At the HSE06 level, trigonal Mg$_2$Cd$_3$HgTe$_6$ (#156) shows a calculated E$_g$ (direct) of 1.285 eV.
At the mBJ level, tetragonal germanium disulfide (#122) (+2.4% (110) biaxial strain) shows a calculated E$_g$ (direct) of 3.648 eV.
According to r2SCAN, monoclinic CaZnP (#12) has a calculated E$_g$ (direct) of 1.029 eV.
According to HSE06, Cs₂PoBrCl₅ (I4mm, #107) (biaxially strained by +3% in the (100) plane) has a calculated E$_g$ (direct) of 4.162 eV.
At the PBE0 level, rhombohedral TlMgZnBO$_3$Br$_2$ (#146) shows a calculated E$_g$ (direct) of 5.845 eV, a Hill-averaged shear modulus G$_H$ of 13.37 GPa, a Young's modulus (Voigt–Reuss–Hill average) of 35.57 GPa, an elastic modulus C$_{11}$ of 87.28 GPa, an elastic modulus C$_{12}$ of 34.07 GPa and an elastic modulus C$_{13}$ of 20.92 GPa.
According to HSE06, 2H-YCuO2 (P63/mmc) (at 2.5 GPa) has a calculated E$_g$ (direct) of 4.227 eV.
According to r2SCAN+rVV10, monoclinic HfZrS$_4$ (#10) has a calculated E$_g$ (direct) of 1.305 eV.
At the LDA level, orthorhombic-I ZrO2 (Pbca) shows a calculated E$_g$ (direct) of 3.835 eV. Experimentally, ZrO2 (monoclinic, P21/c) has a smallest direct gap of 5.3 eV (electron energy loss spectroscopy).
According to SG4, quartz-type germanium dioxide (-1.5% (0001) biaxial strain) has a calculated E$_g$ (direct) of 3.515 eV. Measurements on unstrained GeO2 (hexagonal, quartz type, P3121) find a band gap of 6.6 eV.
According to HISS, rhombohedral YInSSe (#160) has a calculated E$_g$ (direct) of 2.700 eV.
According to M08-HX, orthorhombic Sc$_2$S$_2$Te (#71) has a calculated E$_g$ (direct) of 4.629 eV.
According to HSE06, GaB2NP2 (P3m1) (on the lattice of GaB2NAs2) has a calculated E$_g$ (direct) of 1.502 eV.
At the PBEsol level, rhombohedral RbLaIn$_2$Cl$_6$ (#146) (+1.6% biaxial strain parallel to (10-10), zero out-of-plane strain) shows a calculated E$_g$ (direct) of 3.190 eV.
At the PBEsol level, cubic ScRhZn$_4$ (#216) shows a calculated E$_g$ (direct) of 0.593 eV.
According to HSE06, monoclinic YAgSSe (#4) has a calculated E$_g$ (direct) of 1.936 eV and a m$_h$* (harmonic average over directions) of 0.514 m_e.
At the HSE06 level, rhombohedral CaBi$_2$O$_4$ (#166) shows a calculated E$_g$ (direct) of 3.482 eV.
According to DD-RSH-CAM, ScInN2 (R3m) has a calculated E$_g$ (direct) of 2.386 eV.
At the B1WC level, Mg2HgZnTe4 (Pmm2) shows a calculated E$_g$ (direct) of 1.890 eV.
At the PBEsol level, trigonal In$_4$Ga$_2$P$_3$As$_3$ (#156) (at p = 4 GPa) shows a calculated E$_g$ (direct) of 0.210 eV.
According to HSEsol, orthorhombic Hf$_2$ZrTiO$_8$ (#35) (+1.2% (001) biaxial strain) has a calculated E$_g$ (direct) of 4.333 eV, an elastic strain energy of 4.143 meV/atom and an average in-plane stress (tensile positive) of 4.602 GPa.
According to HSE06, rhombohedral Al$_2$PSb (#160) (-4.5% (10-10) biaxial strain) has a calculated E$_g$ (direct) of 0.651 eV.
At the evGW0@r2SCAN level, scheelite-type ScVO4 (I41/a) (-0.75% biaxial strain in the (001) plane) shows a calculated E$_g$ (direct) of 4.598 eV. Experiment gives unstrained ScVO4 (I41/amd) an optical gap of 3.49 eV (77 K, lowest band of the luminescence excitation spectrum).
According to PBE0-1/3, orthorhombic GaAl$_3$Sb$_3$As (#25) (-1.5% (100) biaxial strain) has a calculated E$_g$ (direct) of 2.277 eV, an elastic strain energy of 5.238 meV/atom and an average in-plane stress (tensile positive) of -2.070 GPa.
According to MS1, orthorhombic RbC (#71) has a calculated E$_g$ (direct) of 3.851 eV.
At the PBEsol level, rhombohedral CsKBrI (#160) shows a calculated E$_g$ (direct) of 3.818 eV.
According to LDA, tetragonal MgCdZn$_2$S$_4$ (#121) (under uniaxial strain of -1.5% in the [110] direction) has a calculated E$_g$ (direct) of 1.812 eV.
According to HSE06, orthorhombic scandium(III) sulfide (#71) has a calculated E$_g$ (direct) of 2.726 eV. In the lab, Sc2S3 (Fddd) shows a band gap of 2.8 eV.
At the HSE06 level, rhombohedral BeMg$_3$TeS$_3$ (#160) shows a calculated E$_g$ (direct) of 2.820 eV.
According to r2SCAN+D3(BJ), rhombohedral In$_3$GaSe$_2$S$_2$ (#160) has a calculated E$_g$ (direct) of 1.113 eV.
At the HISS level, tetragonal LiAgGa$_2$S$_4$ (#121) (+2.4% (001) biaxial strain) shows a calculated E$_g$ (direct) of 2.974 eV, an elastic strain energy of 7.032 meV/atom and an average in-plane stress (tensile positive) of 2.237 GPa.
According to HSE06, Al3PSb2 (P3m1) (+1.6% uniaxial strain along [0001], other dimensions held) has a calculated E$_g$ (direct) of 0.875 eV.
At the HSE06+D3(BJ) level, tetragonal K$_2$Bi$_2$O$_2$SSe (#99) shows a calculated E$_g$ (direct) of 1.838 eV and a m$_h$* (harmonic average over directions) of 0.946 m_e.